compound	space group	theory	result	measured
Au2Ga	P2_1/m	r²SCAN	cell volume per atom 18.4 A^3/atom	Au2Ga (Cmc21): volume = 16.81 Å³/atom (diffraction)
HfIrZn11	C2/m	r²SCAN	electron occupation of the 5d subshell per hafnium atom 3.7; centroid of the occupied Hf 5d PDOS (EF = 0) -2.15 eV; electron occupation of the 5d subshell per iridium atom 8.6; centroid of the occupied Ir 5d PDOS (EF = 0) -2.98 eV; electron occupation of the 3d subshell per zinc atom 10; centroid of the occupied Zn 3d PDOS (EF = 0) -7.78 eV	-
Sr4ScIn5	P4/mmm	r²SCAN	hyperbolic bandwidth 0.00 eV; average interband ε₂ between 800 and 2500 nm 25	-
Mg4Sc3Si8O24	P2	HSE06	calculated band gap 0.00 eV	-
Fe5Rh3	Cmmm	r²SCAN	DOS(EF) 0.28 per eV per atom	-
InPt3Sr2Zn4	P-4m2	r²SCAN	imaginary part of the interband dielectric function at 3 eV 9.2; imaginary part of the interband dielectric function at 5 eV 4.5	-
Cu3O6Ru	R-3	r²SCAN	formation energy from the elements -0.76 eV atom⁻¹	-
B2Co2LaN	I4/mmm	r²SCAN	average interband ε₂ between 800 and 2500 nm 28	-
AsPSc2	P6_3/mmc	r²SCAN	elastic stiffness C11 169 GPa; elastic stiffness C12 54.2 GPa; elastic stiffness C13 59.5 GPa; elastic stiffness C33 190 GPa; elastic stiffness C44 77.6 GPa	-
CFe2SiTh	Cmcm	r²SCAN	rigidity modulus 89.8 GPa; elastic modulus (E) 223 GPa; Poisson ratio (ν) 0.24; density 8.57 g/cm³; bulk modulus B 144 GPa; universal elastic anisotropy index 0.27	-
CuH4O6P2	P2_1/c	r²SCAN	energy above hull (E_hull) 98 meV/atom; cohesion energy 4.24 eV atom⁻¹; density 2.74 g/cm³	-
TaNb2W3Mo6	Immm	r²SCAN	nearest-neighbour W–Mo distance 2.75 Å; nearest-neighbour Nb–Mo distance 2.76 Å; nearest-neighbour Ta–Mo distance 2.76 Å	-
Cl2F3Os	P-1	r2SCAN+rVV10 shifted to the HSE06 gap	calculated blueshift of the absorption onset from the bandgap 0.05 eV; direct-transition absorption onset at α = 10 × 10⁴ cm⁻¹ 2.77 eV; optical absorption coefficient for vertical transitions at a wavelength of 589 nm 0.00 per μm; ideal solar cell efficiency for a 0.5 μm thick absorber with direct absorption only 9.4 %	-
(NH4)3P3O6N3H3·H2O	P2_1	r2SCAN+rVV10	electron occupation of the 1s subshell per hydrogen atom 0.4; H 1s-band center vs. VBM (occupied states) -7.15 eV	-
GaY2Zn16	R3m	r²SCAN	worst-axis ρ0λ 23.5 ×10⁻¹⁶ Ω m²	-
Ga2In2La3	C2/m	r²SCAN	formation energy from the elements -0.68 eV atom⁻¹	-
SrLa3Au2	Pmc21	r²SCAN	N(EF) with SOC 0.99 per eV per atom	-
Ce3N6V2	I4/mmm	r²SCAN	formation energy from the elements -1.58 eV atom⁻¹	-
Na3Te6TiV2	C2/m	r2SCAN+rVV10	N(EF) with SOC 0.25 per eV per atom	-
ClFe3Na2O14P4Rb	C2/c	r2SCAN+U	Weiss temperature θW -33 K	-
C4K2N4PdS4	P2_1/c	r²SCAN	nearest-neighbour C–N distance 1.17 Å; nearest-neighbour C–S distance 1.65 Å; nearest-neighbour Pd–S distance 2.34 Å; nearest-neighbour K–N distance 2.78 Å	-
GaMgNi2	P4/mmm	r²SCAN	imaginary part of the interband dielectric function at 3 eV 9.6; imaginary part of the interband dielectric function at 5 eV 7.8	-
AuCoCuLa2	Cmcm	r²SCAN	magnitude of the Co spin magnetic moment with spin-orbit coupling 1.48 μB; net spin moment with SOC 1.05 μB per formula unit	-
HfSe8Zr3	R-3m	r2SCAN+rVV10	energy above hull (E_hull) 10 meV/atom; cohesion energy 5.41 eV atom⁻¹; density 5.72 g/cm³; formation energy per atom including spin-orbit coupling -1.553 eV atom⁻¹	-